Computed values

orthorhombic perovskite bismuth indate in Pna2_1, #33
functional: r2SCAN
volume: 14.1 Å³ per atom
lab value: volume 13.99 Å³/atom (diffraction)

NbMg4S3O2 in Cm, #8
functional: r2SCAN
density of states within about 0.4 eV of the Fermi level: 0.415 states/eV per atom
highest zone-centre vibration of the computed cell: 467.5 cm⁻¹

Bi2AsSeS in C2/m, #12
functional: PBEsol
bulk modulus: 39 GPa

AgCuYCa in F-43m, #216
functional: HSE06
energy of formation: -0.18 eV per atom

SnCa2SrO in P4/mmm, #123
functional: LDA
bulk modulus: 63 GPa

PbZr2HfO8 in I-42m, #121, pressurized to 7.5 GPa
functional: r2SCANh
calculated smallest direct gap: 3.595 eV

B2NP in I-42d, #122, +2% axial strain along [100] at fixed cross-section
functional: WC
calculated band gap: 2.13 eV

TlPdMg4 in I422, #97
functional: rMS-RPBEl
density of states within about 0.2 eV of the Fermi level: 0.358 states/eV per atom

In4Sc3Lu in I4/mmm, #139
functional: PBEsol
energy of formation: -0.48 eV per atom

calcium metagermanate perovskite in Pnma, #62, under uniaxial strain of -0.5% in the [001] direction
functional: r2SCAN+D3(BJ)
remark: without LO-TO splitting
top optical phonon: 809 cm⁻¹

TaNbWRu in P4mm
functional: HSE06
energy of formation: -0.35 eV per atom

ZnTlAlSe3Te in P1
functional: r2SCAN
hole mass (harmonic mean over directions): 0.238 m_e

Sn4Si3C in P3m1, #156, (0001) biaxial strain, ε = +2.25%
functional: HSE06
remark: without LO-TO splitting
top optical phonon: 549 cm⁻¹

ordered Mg0.5Zn0.5Al2O4 in R3m, #160
functional: r2SCAN+D3(BJ)-ATM
mean electron mass: 0.38 electron masses

AuZrGe in P-6m2, #187
functional: PET-OMAD-S (machine-learned potential)
elastic constant C44: 63.22 GPa
highest zone-centre vibration of the computed cell: 224.7 cm⁻¹
Poisson's ratio (Hill average): 0.344
longitudinal speed of sound in a polycrystal: 4.194 km/s
transverse speed of sound in a polycrystal: 2.044 km/s
elastic Debye temperature: 260.9 K

MgLiFrTeSe in C222_1, #20
functional: r2SCAN+SOC
calculated smallest direct gap: 2.830 eV